{"formula": "trigonal Co2In3", "sg": "P-3m1", "xc": "SevenNet-l3i5 (machine-learned potential)", "volume [Å³ per atom]": 18.2}
{"formula": "monoclinic ordered NaLaSe1.5S0.5", "sg": "Cm", "xc": "PBEsol+D3(BJ)", "volume [Å³ per atom]": 25.5}
{"formula": "hexagonal Zr4CdSiC2", "sg": "P-6m2", "xc": "SevenNet-0 (machine-learned potential)", "volume [Å³ per atom]": 17.4}
{"formula": "cubic NbSi", "sg": "P213", "xc": "WC", "volume [Å³ per atom]": 15.8}
{"formula": "Sr2Ir", "sg": "Fm-3m", "xc": "DFT-r2SCAN", "volume [Å³ per atom]": 31.3}
{"formula": "tetragonal LaPtAlSi2", "sg": "I4mm", "xc": "rVV10", "volume [Å³ per atom]": 19.7}
{"formula": "NbRuSb half-Heusler", "xc": "DFT-PBEsol", "volume [Å³ per atom]": 19.2}
{"formula": "triclinic AgAl5", "sg": "P1", "xc": "DFT-PBEsol", "volume [Å³ per atom]": 16.4}
{"formula": "hexagonal Sc4SnN2S", "sg": "P-6m2", "xc": "DFT-PBEsol", "volume [Å³ per atom]": 15.2}
{"formula": "Nb8Cr", "sg": "I4/mmm", "xc": "SevenNet-0 (machine-learned potential)", "volume [Å³ per atom]": 17.8}
{"formula": "tetragonal Cd3SnSe4", "sg": "I-42m", "xc": "DFT (LDA)", "volume [Å³ per atom]": 29.6}
{"formula": "AlIn3N4", "sg": "P-43m", "xc": "DFT-r2SCAN", "volume [Å³ per atom]": 14.1}
{"formula": "In2SSe2", "sg": "Cm", "xc": "DFT-PBEsol", "volume [Å³ per atom]": 27.7}
{"formula": "B2 VRu", "sg": "Pm-3m", "case": "(110)-plane biaxial strain: -1.5%", "experiment": "unstrained VRu (Pm-3m): volume 13.50 Å³/atom (diffraction)", "xc": "DFT-r2SCAN", "volume [Å³ per atom]": 13.1}
{"formula": "rhombohedral Ba2IrNi", "sg": "R3m", "xc": "rVV10", "volume [Å³ per atom]": 34.0}
{"formula": "tetragonal Cu2ZnI4", "sg": "I-42m", "case": "ε_[100] = -1%, uniaxial", "xc": "DFT-PBEsol", "volume [Å³ per atom]": 29.7}
{"formula": "MgZn2SeTe2", "sg": "I-4m2", "xc": "HSE12", "volume [Å³ per atom]": 28.3}
{"formula": "trigonal SrCa2S3", "sg": "P-3m1", "xc": "GAM", "volume [Å³ per atom]": 25.2}
{"formula": "monoclinic Ca2ZnAl6", "sg": "C2/m", "xc": "r²SCAN+SOC", "volume [Å³ per atom]": 20.0}
{"formula": "GaAlBAs3", "sg": "P3m1", "xc": "WC", "volume [Å³ per atom]": 19.8}
{"formula": "Cs2NaInCl6", "sg": "Fm-3m", "xc": "AM05", "volume [Å³ per atom]": 30.4}
{"formula": "monoclinic SrLaO4", "sg": "Cm", "case": "(100)-plane biaxial strain: +1.5%", "xc": "DFT-r2SCAN", "volume [Å³ per atom]": 16.4}
{"formula": "FeB2", "sg": "Pmmn", "experiment": "FeB2 (P6/mmm): volume 8.12 Å³/atom (diffraction)", "xc": "DFT-r2SCAN", "volume [Å³ per atom]": 7.6}
{"formula": "orthorhombic PbHgSn2Se4", "sg": "Pmmm", "xc": "DFT-PBEsol", "volume [Å³ per atom]": 25.9}